Within G0W0 from r2SCAN, before the exciton, Cs2Pt3S4 in No. 69 is found to have a theoretical band gap by G0W0, before the exciton of 2.80 eV.

Within DFT-PBE, Cr2PtAu in No. 139 is found to have a largest atomic moment of 3.00 μB, a magnetisation of 0.00 T, a size of the spin polarisation at Fermi level of 0.0 % and a lead of parallel spins over the best other order of -479 meV per magnetic atom.

ZnBe2Pt2S5 in No. 44 was studied in HSEsol, where its theoretical band gap equals 2.5 eV.

Within DFT-PBE, cesium chloroplatinate in No. 225 is found to have a theoretical band gap of 2.0 eV. In experiments on it, the optical gap is 2.16 eV (powder).

Within G0W0 with the Bethe-Salpeter equation (from r2SCAN), strontium fluorosilicate in No. 225 is found to have a theoretical optical gap by G0W0 and the Bethe-Salpeter equation of 10.33 eV, an energy of the lowest direct exciton by G0W0 and the Bethe-Salpeter equation of 10.33 eV and a theoretical binding energy of the exciton that the optical gap counts of 2.03 eV.

Within DFT-r2SCAN, VSiC2 in No. 166 is found to have a theoretical band gap of 0.0 eV.

Within DFT-r2SCAN, LiSrNb2O6F in No. 119 is found to have a volume of 14 Å³/atom.

Within r2SCAN+U, PdCrF6 in No. 2 is found to have an energy of formation of -2.2 eV/atom.

KSb(AsO4)2 in P-3 was studied in DFT-r2SCAN, where its net moment equals 0.0 μB/atom.

BaMgI4 in No. 62 was studied in r2SCAN+rVV10, where its net moment equals 0.0 μB/atom.

Within DFT-PBE, Gd3Mg4Ag2 in No. 174 is found to have a volume of 25 Å³/atom.

RuIr2S4 in No. 12 was studied in DFT-r2SCAN, where its energy of formation equals -0.3 eV/atom.

Sc2PbN in P63/mmc was studied in DFT-r2SCAN, where its energy of formation equals -1.3 eV/atom.

Within r2SCAN+D4, TaNb2Br7 in No. 139 (no spin) is found to have a volume of 29 Å³/atom.

Within DFT-r2SCAN, Sm3Ir2Si2 in No. 63 is found to have a volume of 21 Å³/atom. When it is measured, the volume is 20.58 Å³/atom (diffraction).

Within r2SCAN+rVV10, KPrO2 in No. 166 is found to have a density of 4.92 g/cm³ and an energy above competing phases of -123 meV/atom.